{"formula": "gallium(III) phosphide", "sg": "R-3m, rhombohedral", "case": "(0001) surface plane, 6.4 Å slab", "xc": "PBE0@PBE", "VBM depth below vacuum [eV]": 5.69, "experiment": "GaP (F-43m): ionisation energy 5.83 eV (photothreshold)"}
{"formula": "WMoS4", "sg": "Pm", "case": "sheet, 2 layers", "xc": "PBE+D3(BJ)", "remark": "doubtful", "EA [eV]": 4.15}
{"formula": "Zn₂Cs₂B₂AsP₃O₁₆", "sg": "P1, triclinic", "xc": "MACE-MPA-0 (machine-learned potential)", "bulk modulus [GPa]": 25}
{"formula": "hcp copper", "case": "(0001) surface plane, 8.3 Å slab", "xc": "MACE-MPA-0 (machine-learned potential)", "E_surf [J/m²]": 1.21, "experiment": "Cu (Fm-3m): mean surface energy 1.65 J/m² (solid-vapor)"}
{"formula": "ordered PtS₀.₂₅Se₁.₅Te₀.₂₅", "sg": "P3m1, trigonal", "xc": "r2SCAN meta-GGA", "average DOS within approximately ±0.4 eV of the Fermi level [states/eV per atom]": 0.238}
{"formula": "ordered In₀.₅Ga₀.₅N", "sg": "P3m1, trigonal", "case": "neutral Ga vacancy (site 3 of 3), supercell of 36 atoms", "xc": "DFT (PBE)", "calculated occupied-unoccupied gap [eV]": 0.000}
{"formula": "Al₂La₂I", "sg": "P6₃/mmc, hexagonal", "case": "neutral native I interstitial, supercell of 40 atoms", "xc": "r2SCAN+D3(BJ)-ATM", "average DOS within approximately ±0.4 eV of the Fermi level [states/eV per atom]": 0.446}
{"formula": "ordered Ta₀.₅Nb₀.₅N", "sg": "P-6m2, hexagonal", "case": "neutral antisite Nb on the Ta sublattice, relative to the pure elements, supercell of 36 atoms", "xc": "DFT-LDA", "formation energy E_f [eV]": -0.03}
{"formula": "B20 CoSi", "sg": "P213", "case": "(001) surface, 6.6 Å film", "xc": "optB86b-vdW", "calculated Eg [eV]": 0.00}
{"formula": "ordered Mo₀.₅W₀.₅O₃", "sg": "P4mm, tetragonal", "case": "+1.5% biaxial strain in the (001) plane", "xc": "DFT (PBEsol)", "cell length a [Å]": 5.384, "unit-cell edge length c [Å]": 3.918}
{"formula": "iron hemiboride", "sg": "I4/mcm, tetragonal", "case": "(101) surface plane, 6.4 Å slab", "xc": "DFT (PBEsol)", "avg. NN distance rNN [Å]": 2.048, "separation of the film's two opposite outermost atomic planes [Å]": 5.213, "shortest interatomic distance [Å]": 1.967}
{"formula": "MnCdTe₂", "sg": "P-3m1, trigonal", "case": "(11-20) surface plane, 4.1 Å slab", "xc": "revPBE", "largest atomic spin magnetic moment [μ_B]": 4.603}
{"formula": "ordered Ga₀.₇₅Al₀.₂₅N", "sg": "P-43m, cubic", "case": "Si atom occupying an Al lattice site, 1 out of 4", "xc": "r2SCAN meta-GGA", "cell length a [Å]": 4.470, "avg. dopant–NN distance (4 neighbors) [Å]": 1.780, "relative change in volume per atom [%]": -0.069}
{"formula": "1T-tantalum(IV) sulfide", "sg": "P-3m1, trigonal", "case": "freestanding sheet, 4-layer", "xc": "r2SCAN meta-GGA", "average DOS within approximately ±0.2 eV of the Fermi level [states/eV per atom]": 0.464}
{"formula": "S-Al₂CuMg", "case": "(001) surface plane, 7.0 Å slab", "xc": "DFT (PBEsol)", "E_surf [J/m²]": 1.57}
{"formula": "Ta2O5", "sg": "Cmmm", "xc": "DFT-LDA", "calculated lowest direct band-gap energy E_dir [eV]": 2.744, "experiment": "Ta2O5 (Amm2): band gap 4.0 eV (powder, diffuse reflectance)"}
{"formula": "AgCo₂", "sg": "I4/mmm, tetragonal", "case": "(110) surface plane, 9.4 Å slab", "xc": "DFT (PBEsol)", "total magnetic moment per atom [μB/atom]": 1.12}
{"formula": "thorite (thorium orthosilicate)", "case": "(110) surface plane, 7.6 Å slab", "xc": "HSE06 hybrid DFT", "calculated lowest direct band-gap energy E_dir [eV]": 5.672}
{"formula": "Fe6GaBi", "sg": "P-6m2", "xc": "DFT (PBE)", "average DOS within approximately ±0.4 eV of the Fermi level [states/eV per atom]": 0.767, "spin polarization near the Fermi level [%]": -15.45, "largest atomic spin magnetic moment [μ_B]": 2.221}
{"formula": "MgCdHg3S5", "sg": "Imm2", "case": "(100) surface, 4.1 Å film", "xc": "DFT (PBEsol)", "E_surf [J/m²]": 0.29}
{"formula": "Al₂InP₂As", "sg": "Imm2, orthorhombic", "case": "(100) surface plane, 8.0 Å slab", "xc": "DFT (PBEsol)", "avg. NN distance rNN [Å]": 2.391, "separation of the film's two opposite outermost atomic planes [Å]": 6.731, "shortest interatomic distance [Å]": 2.328}
{"formula": "Sn₂PbO₃", "sg": "P2₁/m, monoclinic", "case": "Au atom occupying a Sn lattice site (site 2 of 2), 1 out of 8", "xc": "PBE+D3(BJ)", "average DOS within approximately ±0.4 eV of the Fermi level [states/eV per atom]": 0.111}
{"formula": "GaSb", "sg": "I-4m2", "case": "(100) surface, 16.6 Å film", "xc": "DFT (PBE)", "average DOS within approximately ±0.2 eV of the Fermi level [states/eV per atom]": 0.439}
{"formula": "BiAu₃", "sg": "Pmmn, orthorhombic", "xc": "DFT (PBEsol)", "cell length a [Å]": 4.574, "b [Å]": 5.845, "unit-cell edge length c [Å]": 6.069, "mass density [g/cc]": 16.37, "avg. NN distance rNN [Å]": 2.872, "shortest interatomic distance [Å]": 2.821}